{"compound": "Hf3N5Nb2", "space_group": "No. 166", "method": "DFT-r2SCAN", "lattice parameter along the a axis [Å]": 3.157, "c-axis length [Å]": 38.86, "ρ_calc [g/cm³]": 11.75, "average nearest-neighbour interatomic distance [Å]": 2.229}
{"compound": "HfPd2Si4Zr", "space_group": "No. 6", "method": "DFT-PBEsol", "ρ_calc [g/cm³]": 7.775, "average nearest-neighbour interatomic distance [Å]": 2.500, "lattice parameter along the a axis [Å]": 4.919, "unit-cell parameter b [Å]": 3.726, "c-axis length [Å]": 6.932, "∠(a, c) of the conventional cell [deg]": 90.20}
{"compound": "greenockite (CdS)", "expt.": "band gap = 2.4 eV (greenockite)", "method": "PBE+D3(BJ)", "computed electronic band gap [eV]": 1.2}
{"compound": "S2SeZn3", "space_group": "No. 156", "system": "+2% biaxial strain in the (0001) plane", "method": "PET-OMat-S (machine-learned potential)", "volume per atom [Å³ per atom]": 22}
{"compound": "GeLi8O8Pb", "space_group": "No. 38", "method": "SevenNet-0 (machine-learned potential)", "VRH shear modulus G [GPa]": 35.15, "Young's modulus (Voigt–Reuss–Hill average) [GPa]": 89.75, "Poisson's ratio from the Hill-averaged bulk and shear moduli": 0.277, "longitudinal acoustic velocity (polycrystalline average) [km/s]": 5.345, "polycrystalline transverse sound velocity [km/s]": 2.970, "elastic Debye temperature θD [K]": 446.5}
{"compound": "HfMoTe4", "space_group": "No. 6", "system": "on the lattice of TiMoTe4", "method": "PBE+D3(BJ)", "N(E) within ~0.4 eV of EF [states/eV per atom]": 0.491}
{"compound": "Fe3MnNiPt", "space_group": "No. 99", "system": "-2.25% biaxial strain in the (001) plane", "method": "DFT-r2SCAN", "N(E) within ~0.2 eV of EF [states/eV per atom]": 0.419, "near-EF spin polarization [%]": 0.19, "highest spin magnetic moment among all atomic sites [μB]": 3.075}
{"compound": "Ga2SeS", "space_group": "P-6m2", "method": "DFT (LDA)", "directionally averaged hole effective mass (harmonic mean) [m0]": 0.257}
{"compound": "As4GaSb3", "space_group": "No. 160", "method": "SCAN", "computed minimum direct band gap [eV]": 0.409}
{"compound": "P4TlY3Zn", "space_group": "No. 215", "system": "+1.6% biaxial strain in the (001) plane", "method": "WC", "computed electronic band gap [eV]": 0.9}
{"compound": "Sb2SeTe2", "system": "sheet", "method": "DFT (LDA)", "remark": "without LO-TO splitting", "ω_max(Γ) [cm-1]": 188}
{"compound": "FePd", "space_group": "No. 12", "method": "DFT-PBEsol", "⟨dNN⟩ (Pd site, 12-fold coordination) [Å]": 2.682}
{"compound": "Ge5STe4", "space_group": "No. 139", "system": "at 1 GPa", "method": "DFT-PBE", "volume per atom [Å³ per atom]": 25}
{"compound": "SSe5Sn3", "system": "2D slab", "method": "PBE+D3(BJ)", "remark": "doubtful", "electron affinity (EA) [eV]": 5.3}
{"compound": "Gd3Au4Zn7", "space_group": "Immm", "method": "PBE+U", "magnetic moment per atom [μB/atom]": 1.6}
{"compound": "Al2O6TiY", "space_group": "No. 121", "method": "DFT-r2SCAN", "CBM effective mass [m0]": 1.20}
{"compound": "Se3SnTeZr", "space_group": "No. 156", "method": "PBE+D3(BJ)", "N(E) within ~0.2 eV of EF [states/eV per atom]": 0.149}
{"compound": "Ga2N4ScY", "space_group": "No. 10", "system": "on the lattice of YScAl2N4", "method": "DFT (LDA)", "VRH shear modulus G [GPa]": 112.4, "Young's modulus (Voigt–Reuss–Hill average) [GPa]": 295.2}
{"compound": "rock-salt NSc", "expt.": "Debye temperature = 721 K", "method": "DFT-PBE", "Poisson's ratio from the Hill-averaged bulk and shear moduli": 0.191, "longitudinal acoustic velocity (polycrystalline average) [km/s]": 9.796, "polycrystalline transverse sound velocity [km/s]": 6.056, "elastic Debye temperature θD [K]": 880.3}
{"compound": "GeMg2O6Zr", "space_group": "No. 146", "method": "SevenNet-0 (machine-learned potential)", "bulk elastic modulus [GPa]": 139}
{"compound": "NiPt3Si4", "space_group": "No. 6", "system": "-1.2% biaxial strain in the (001) plane", "method": "MACE-MPA-0 (machine-learned potential)", "ΔE vs. the undeformed cell [meV per atom]": 3.272, "direction-averaged in-plane stress σip (positive for tension) [GPa]": -3.064}
{"compound": "S3Ti", "space_group": "No. 11", "system": "+1.5% biaxial strain in the (001) plane, other dimensions held", "method": "PBE+D3(BJ)", "average nearest-neighbour interatomic distance [Å]": 2.251, "shortest Ti–neighbor distance in the first coordination shell [Å]": 2.459, "distance from titanium to the furthest atom in its first coordination sphere [Å]": 2.641}
{"compound": "sobolevskite (BiPd)", "system": "on the lattice of PdTe", "method": "vdW-DF-cx", "N(E) within ~0.2 eV of EF [states/eV per atom]": 0.432, "average Fermi velocity [10⁵ m/s]": 8.902}
{"compound": "tetragonal O3SrTi", "expt.": "band gap = 3.26 eV (perovskite, single crystal, 3 K, optical absorption)", "method": "GW (G0W0@PBE)", "computed electronic band gap [eV]": 3.6}